[hybrid DFT (HSE06)] ordered InP0.25As0.75 (Pmm2): mean atomic volume = 27.7 Å³/atom
[hybrid DFT (HSE06)] MgTaIr2 (Pmmm): mean atomic volume = 15.5 Å³/atom
[hybrid DFT (HSE06)] MnAg8 (I4/mmm) (remark: not the ground state): mean atomic volume = 17.7 Å³/atom
[DFT (LDA)] PtCu2In (P4/mmm): mean atomic volume = 14.0 Å³/atom
[mBEEF] TiIr5P (P4/mmm): mean atomic volume = 13.9 Å³/atom
[rev-vdW-DF2] YGeS (P4/nmm): mean atomic volume = 21.0 Å³/atom
[DFT (r2SCAN)] Ti2Ni3 (C2/m): mean atomic volume = 12.5 Å³/atom
[hybrid DFT (HSE06)] rock-salt zirconium(II) oxide: mean atomic volume = 11.7 Å³/atom [lab value: volume 12.33 Å³/atom (diffraction)]
[PET-OMat-S (machine-learned potential)] BaMg2AgIn (I4mm): mean atomic volume = 28.9 Å³/atom
[HISS] PtPdIn (C2/m): mean atomic volume = 16.4 Å³/atom
[OFR2] V5Mo (P-3m1), +2.4% isotropic strain within the (0001) plane: mean atomic volume = 13.6 Å³/atom
[rSCAN] GaAl2P3 (P3m1), uniaxially strained by +1% along [0001]: mean atomic volume = 20.6 Å³/atom